Computed values

A (0001) surface slab of InSn₃ (t ≈ 11 Å, outermost In atoms replaced with Al) was studied in HSE12s+SOC, where its calculated bandgap equals 0.00 eV.

Substitutional Sn on the Bi site in tetragonal BiCoLa₃ (space group I4/mcm, tetragonal) (sublattice concentration 1/6) was studied in HSE06, where its substitution energy E_sub equals 0.26 eV.

Within r2SCAN, a neutral Te vacancy (site 6 of 7) in monoclinic ordered GeSb₂Se₀.₅Te₃.₅ (space group Pm, monoclinic) (28-atom supercell, elemental reference states) (remark: doubtful: it includes the strain energy of another functional's geometry) is found to have an energy of formation of 1.40 eV.

orthorhombic AlTi₄V (space group Amm2, orthorhombic) was studied in r2SCAN, where its average volume per atom equals 16.2 Å³/atom.

Within r2SCAN, substitutional Mn on the Cu site in trigonal Al₅Cu (space group P3̄m1, trigonal) (sublattice concentration 1/4) is found to have a near-Fermi-level density of states (DOS, window half-width ≈ 0.4 eV) of 0.384 states/eV per atom, a spin polarization near the Fermi level of -1.64 %, a total spin moment ms of the cell of 2.971 μ_B and a largest single-site spin moment (m_max) of 3.279 μ_B.

Substitutional C on the N site in monoclinic La₃NTe₃ (space group C2/m, monoclinic) (sublattice concentration 1/4) was studied in r2SCAN, where its lattice constant a equals 8.816 Å, its b-axis length equals 13.14 Å, its c-axis lattice parameter equals 7.958 Å, its mean distance between the dopant and its 4 nearest neighbours equals 2.383 Å and its ΔV/V (per-atom volumes) equals 0.285 %.

Within r2SCAN+rVV10, rhombohedral F₃Ge₃NO₄ (space group R3, rhombohedral) is found to have a lattice constant a of 10.84 Å, a c-axis lattice parameter of 5.060 Å, a ρ of 3.415 g/cc, a mean nearest-neighbor separation of 1.629 Å and an average distance between N and its 3 nearest neighbours of 1.263 Å.

Substitutional In on the Sn site (site 2 of 2) in trigonal Ca₉O₂Sn₃ (space group P3̄m1, trigonal) (sublattice concentration 1/6) was studied in HSE06 (remark: doubtful: the moment doesn't fit the electron count, so bands are partly filled on this k-mesh), where its calculated largest gap near EF equals 0.262 eV, its calculated HOMO-LUMO gap equals 0.000 eV, its total spin moment ms of the cell equals 0.500 μ_B and its largest single-site spin moment (m_max) equals 0.051 μ_B.

Within PBEsol, neutral O at an interstitial site in trigonal ordered Mg₀.₅Cd₀.₅S₀.₅Te₀.₅ (space group P3m1, trigonal) (simulation box of 36 atoms) is found to have a displacement d_max of the most displaced host atom of 0.706 Å.

mullite-type Bi₂Fe₄O₉ was studied in HSE06 (remark: not the ground state), where its calculated largest gap near EF equals 2.865 eV, its calculated HOMO-LUMO gap equals 2.865 eV and its largest single-site spin moment (m_max) equals 4.188 μ_B. In the lab, it shows an optical gap of 2.13 eV (mullite-type, powder, direct transition, calcined above 873 K, diffuse reflectance) and an ordered moment of 3.73 μB (single crystal, for Fe, 15 K, single-crystal neutron diffraction).

In substituting for Au (site 2 of 3) in Ca2Au4AgAl3 (space group C222) (1 in 12) was studied in r2SCAN, where its lattice constant a equals 6.232 Å, its b-axis length equals 6.127 Å, its c-axis lattice parameter equals 10.91 Å, its mean distance between the dopant and its 4 nearest neighbours equals 2.745 Å and its ΔV/V (per-atom volumes) equals 1.117 %.

HfZrCu6 (space group R-3) was studied in r2SCAN, where its average volume per atom equals 14.2 Å³/atom.

A neutral Sn vacancy (next to 6 In and 6 Sn) in In4Sn5 (space group I4/mmm) (27-atom cell) was studied in PBEsol, where its near-Fermi-level density of states (DOS, window half-width ≈ 0.4 eV) equals 0.485 states/eV per atom.

Within AM05, substitutional Bi on the Ti site in Ruddlesden–Popper O₇Sr₃Ti₂ (sublattice concentration 1/8) (remark: doubtful: it includes the strain energy of another functional's geometry) is found to have a substitution energy E_sub of 9.38 eV.

Within PET-MAD-S 1.6 (machine-learned potential), tetragonal Br₅Cs₂ITi (space group I4mm, tetragonal) is found to have an average volume per atom of 36.4 Å³/atom.

Within TM, substitutional Au on the Cu site in trigonal Cu₂Pt₇ (space group P3̄1m, trigonal) (sublattice concentration 1/6) (remark: doubtful: it includes the strain energy of another functional's geometry) is found to have a substitution energy E_sub of 0.57 eV.